DFT results

| compound | space group | system | functional | remark | result | experiment |
|---|---|---|---|---|---|---|
| BiTaO4 | Cm | - | LDA | - | computed band gap 2.81 eV | BiTaO4 (phase not stated): band gap = 2.7 eV |
| RbVO3 | Pbcm | (010) surface, 11.3 Å film | HSE06 | doubtful: the run may have ended in a false, metastable or unconverged electronic or spin state | computed smallest direct gap 4.604 eV | bulk RbVO3 (Pbcm): band gap = 3.1 eV (powder, 295 K, diffuse reflectance) |
| YPt2Ge | P63/mmc | neutral Pt vacancy, 32-atom cell | r2SCAN | - | density of states within about 0.4 eV of the Fermi level 0.396 states/eV per atom | - |
| Sc6GeS5 | C2/m | B_S (site 3 of 3), 1 of 20 replaced | PBEsol | - | density of states within about 0.4 eV of the Fermi level 0.388 states/eV per atom | - |
| Lu2ScAlO6 | R3 | Zr_Sc, 1 of 4 replaced | r2SCAN+rVV10 | - | substitution energy 1.77 eV | - |
| InSn2Sb3 | I4/mmm | Te_Sb (next to 1 In and 5 Sn), 1 of 15 replaced | r2SCAN | - | density of states within about 0.4 eV of the Fermi level 0.437 states/eV per atom | - |
| HfTaW2Si4C8 | Cm | - | r2SCAN | doubtful: it includes the strain energy of another functional's geometry | energy of mixing from HfWSi2C4 and TaWSi2C4 in the P3m1 structure -1.959 meV/atom | - |
| 2H-WS2 | P6_3/mmc | La_W, 1 of 8 replaced | rev-vdW-DF2 | doubtful: it includes the strain energy of another functional's geometry | substitution energy 2.86 eV | - |
| TaPtSe5 | Cmcm | two-dimensional crystal, layer count 1 | HSE06+D3(BJ) | - | work function 5.68 eV | - |
| Mg3Y3Au2Ga | P-62m | neutral Au-on-Y antisite, 27-atom cell, from the pure elements | PET-OMAD-S (machine-learned potential) | - | defect formation energy 1.15 eV | - |
| Mn3IrRhSe8 | Cm | - | r2SCAN | not the ground state | density of states within about 0.4 eV of the Fermi level 0.289 states/eV per atom; spin polarisation near the Fermi level 48.25 %; largest spin moment on one atom 4.471 μB; energy of mixing from Mn3Rh2Se8 and Mn3Ir2Se8 in the C2/m structure 0.043 meV/atom | - |
| BaGa2Si2 | Cmcm | neutral V_Ga, relative to the pure elements, supercell of 30 atoms | PBEsol | - | defect formation energy 1.90 eV | - |
| Ti3Sb | I4/mcm | (1 0 0) slab, d_slab = 10.4 Å | PBEsol | - | work function 4.18 eV | - |
| CaHgO2 | P63/mmc | - | SOGGA | - | computed smallest direct gap 2.293 eV | - |
| Hf2Zr2Al3 | P6/mmm | Ta_Zr, 1 of 12 replaced | r2SCAN+SOC | - | density of states within about 0.4 eV of the Fermi level 0.517 states/eV per atom | - |
| In7N2P2Sb3 | R3m | - | AM05 | - | density of states within about 0.4 eV of the Fermi level 0.134 states/eV per atom | - |
| AgBi2F8 | C2/m | (1 1 0) slab, d_slab = 7.0 Å | LDA | - | density of states within about 0.2 eV of the Fermi level 0.423 states/eV per atom | - |
| Na5HCl4 | R-3m | - | PET-OMat-S+D3(BJ) (machine-learned potential) | without LO-TO splitting | top optical phonon 732 cm⁻¹ | - |
| PdAgSn4 | P4/mmm | - | PET-MAD-S 1.6 (machine-learned potential) | - | energy of formation -0.11 eV per atom | - |
| Ge2Sb4S3Te5 | Cm | Se substituting for S (site 1 of 3), 1 in 9 | optPBE-vdW | doubtful: it includes the strain energy of another functional's geometry | substitution energy 0.19 eV | - |
| Sc4CoNi3 | P4/mmm | (1 1 0) slab, d_slab = 11.0 Å | BEEF-vdW | - | work function 3.80 eV | - |
| Ta2FeB2 | P4/mbm | C_B, 1 of 12 replaced | HSE12 | - | density of states within about 0.4 eV of the Fermi level 0.188 states/eV per atom; spin polarisation near the Fermi level -6.35 %; net spin moment of the cell 14.17 μB; largest spin moment on one atom 2.874 μB | - |
| AuCoF6 | P-1 | - | r2SCAN | - | net moment 0.50 μB per atom | - |
| alpha-VIr | Cmmm | (1 0 0) slab, d_slab = 5.8 Å | HSE06 | - | computed band gap 0.00 eV | - |
| NbAu2 | P6/mmm | (11-20) slab, d_slab = 4.6 Å | PBEsol | - | density of states within about 0.2 eV of the Fermi level 1.251 states/eV per atom | - |
| SrV3O8 | C2/m | (1 1 0) slab, d_slab = 9.3 Å | HISS | - | net moment 0.08 μB per atom | - |
| BaMgO2 | Pnma | (0 0 1) slab, d_slab = 18.0 Å | HISS+SOC | - | computed smallest direct gap 4.961 eV | - |
| NiAg8 | I4/mmm | - | PET-OMat-S (machine-learned potential) | - | energy of formation 0.07 eV per atom | - |
| Na2MnGeO4 | Pc | - | PBEsol+DMFT | - | largest lasting moment of a d shell in the paramagnet 4.827 μB; largest instantaneous moment of a d shell 4.845 μB | - |
| alpha-Si3N4 | P31c | Se_Si (site 1 of 2), 1 of 12 replaced | BLYP+D3 | doubtful: it includes the strain energy of another functional's geometry | substitution energy 8.48 eV | - |
| La3MnGa3Ge2 | P-62m | - | TASK | not the ground state | net moment 0.42 μB per atom | - |
| TiRhAs | F-43m | - | LDA | - | hole mass (harmonic mean over directions) 0.583 m_e | - |